{"formula": "Ba2TaOsO6", "sg": "P4/mmm, #123", "xc": "PBEsol", "remark": "doubtful", "maximum spin magnetic moment on a single atom [μB]": 0.259}
{"formula": "Li2TaNbO6", "sg": "R3, #146", "case": "+2.25% isotropic strain within the (11-20) plane", "xc": "HSE06@PBE", "calculated VBM–CBM gap [eV]": 5.3}
{"formula": "Ba5V4O15", "sg": "P-3m1, #164", "xc": "r2SCAN", "net magnetization [μ_B/atom]": 0.0}
{"formula": "ScGaAlN3", "sg": "P3m1", "xc": "GW (G0W0@LDA)", "calculated lowest direct bandgap [eV]": 3.745}
{"formula": "WMoS4", "sg": "P-6m2, #187", "xc": "rVV10", "calculated VBM–CBM gap [eV]": 0.8, "measured": "WMoS4 (alloy, P63/mmc): band gap 1.4 eV (photoluminescence at ambient conditions)"}
{"formula": "La2Co3", "sg": "Cmce", "case": "+2% biaxial strain in the (001) plane", "xc": "PBEsol", "distance from lanthanum to the furthest atom in its first coordination sphere [Å]": 3.674, "strain along the (001) plane normal [%]": -3.602}
{"formula": "cubic perovskite SrSnO3", "xc": "CHGNet 0.3.0 (machine-learned potential)", "G_VRH [GPa]": 68.88, "Hill Young's modulus EH [GPa]": 180.5, "stiffness matrix element C11 [GPa]": 279.6, "stiffness matrix element C12 [GPa]": 97.88, "stiffness matrix element C44 [GPa]": 57.15, "Poisson's ratio (Voigt–Reuss–Hill average)": 0.310}
{"formula": "MgSnP2", "sg": "R3m, #160", "xc": "r2SCAN", "ρ_calc [g/cc]": 3.397, "mean NN distance [Å]": 2.483, "cell parameter a [Å]": 4.134, "c [Å]": 20.31, "average of the 4 shortest interatomic distances from the P site [Å]": 2.540}
{"formula": "Cu2SeTe", "sg": "P-6m2, #187", "case": "uniaxial ε_[0001] = +1.6%, ε⊥ = 0", "xc": "PET-OMAD-S (machine-learned potential)", "remark": "without LO-TO splitting", "highest-frequency Γ mode without LO–TO splitting [cm⁻¹]": 174}
{"formula": "GeSi9", "sg": "I-4m2, #119", "xc": "PBE", "bulk elastic modulus [GPa]": 86}
{"formula": "KScBr4", "sg": "Cmmm, #65", "xc": "PBE0", "calculated lowest direct bandgap [eV]": 4.525}
{"formula": "BaSiN2", "sg": "Cmce, #64", "case": "ε_[010] = +1%, uniaxial", "xc": "PBE", "distance from nitrogen to the furthest atom in its first coordination sphere [Å]": 1.794, "mean transverse normal strain [%]": -0.202}